DFT results

VTaC₂ [R3̄m] was studied in PBE, where its mean atomic volume equals 10 A^3/atom.
AuSbS₂ [C2/c] (constrained to the AgSbS₂ lattice) was studied in PBE, where its conduction-band effective mass equals 0.41 m0.
In the lab, GaN (4-coordinated) shows a bulk modulus of 189 GPa. Within PBE, β-GaN is found to have a bulk elastic modulus of 172 GPa.
MgSnN₂ [P3m1] was studied in WC, where its mean atomic volume equals 14 A^3/atom.
Within WC, NaAsSeTe [R3m] is found to have a computed bandgap of 0.8 eV.
Within vdW-DF-C09, Sn₃SSe₂ [P3̄m1] (under an applied pressure of 3 GPa) (remark: without LO-TO splitting) is found to have a highest phonon wavenumber at q = 0 (without LO–TO splitting) of 214 cm-1.
Within PET-MAD-S 1.6 (machine-learned potential), a two-dimensional (2D) nanosheet of As₂Se₃ (-1.6% uniaxial strain along the shortest lattice vector) (remark: doubtful: it relaxed to a cell whose proportions differ from the given one's by over 8%) is found to have a lowest zone-center optical phonon frequency (negative if imaginary) of 22.81 cm-1.
Ti₂IrPdSi₄ [Pm] (+0.75% axial strain in the [010] direction) was studied in r2SCAN, where its mean atomic volume equals 15 A^3/atom.
As measured, Rb2WBr6 (Fm-3m) has a formation enthalpy of -1106 kJ/mol (single crystal, 298 K). Within PBEsol, Rb₂WBr₆ [Fm3̄m] is found to have a formation energy per atom of -1.3 eV/atom.
Nb₂CN [Pmmn] (-2% axial strain in the [001] direction) was studied in PET-OMat-S (machine-learned potential), where its mean atomic volume equals 11 A^3/atom.
Within PBE0+D3(BJ), beta-Ge₃N₄ [P6₃/m] is found to have a computed bandgap of 4.0 eV.
As measured, In2Se3 (R-3m) has a band gap of 1.31 eV (β). Within r2SCAN+rVV10, β-In₂Se₃ is found to have a computed bandgap of 0.3 eV.
Experiment gives Mo (Im-3m) a volume of 15.59 Å³/atom (diffraction). hcp Mo was studied in MS2, where its mean atomic volume equals 16 A^3/atom.
In₆P₂As₃Sb [Cm] was studied in PBE (remark: doubtful: it includes the strain energy of another functional's geometry), where its formation energy per atom equals -0.2 eV/atom.
As measured, unstrained TiCu (B11, P4/nmm) has a = 3.12, c = 5.92 Å. As measured, unstrained TiCu (amorphous) has a density of 6.25 g/cm³. Within r2SCAN, gamma-TiCu [P4/nmm] (-0.75% axial strain in the [110] direction) is found to have a cell length a of 3.093 Å, a unit cell dimension c of 5.899 Å, a density of 6.558 g/cc, a mean nearest-neighbour distance of 2.572 Å, a minimum distance from Ti to its nearest neighbors of 2.619 Å and a longest Ti–X distance (X = first-shell neighbor) of 3.170 Å.
Within SevenNet-0 (machine-learned potential), MgZnGe₂O₆ [R3] is found to have a C44 of 43.15 GPa.
Within MEAM (force field), C3Si2 [R3m] (-2% biaxial strain in the (11-20) plane) is found to have a total energy per atom referenced to zero strain of 4.951 meV per atom and a mean biaxial stress (tension positive) of -10.05 GPa.
TiRh₂CuAl₈ [Cmmm] was studied in PBE, where its mean atomic volume equals 18 A^3/atom.
Within SevenNet-l3i5 (machine-learned potential), W₃Ti₄MoSi₈ [Pm] (biaxial ε∥ = -0.8%, (010) plane) is found to have a mean atomic volume of 14 A^3/atom.
Within optB88-vdW, Ta₃NbC₄ [I4/mmm] (-2.25% [100] uniaxial strain, lateral dimensions fixed) is found to have a DOS near EF (about ±0.2 eV) of 0.310 states/eV per atom.
Ge3C [P3m1] (-1.6% uniaxial strain along [11-20]) was studied in PBEsol, where its mean atomic volume equals 17 A^3/atom.
In the lab, unstrained SiC (R3m) shows a volume of 10.35 Å³/atom (diffraction). SiC [P3m1] (biaxial ε∥ = -1.5%, (0001) plane) was studied in PBE, where its mean atomic volume equals 10 A^3/atom.
MgTi₁₁Si₈ [P4/m] was studied in PET-MAD-S 1.6 (machine-learned potential), where its formation energy per atom equals -0.8 eV/atom.
Experimentally, unstrained HfO2 (monoclinic, P21/c) has a smallest direct gap of 5.61 eV (powder, 300 K, diffuse reflectance). rutile HfO₂ [P4₂/mnm] (biaxial ε∥ = -1.5%, (001) plane) was studied in GW (G₀W₀@PBE), where its computed smallest valence-to-conduction band gap at the same k-point equals 5.506 eV.